Calculations on RhSn2 (Fm-3m) with WC yield a volume of 21.2 Å³/atom. In the lab, RhSn2 (I4/mcm) shows a volume of 19.25 Å³/atom (diffraction).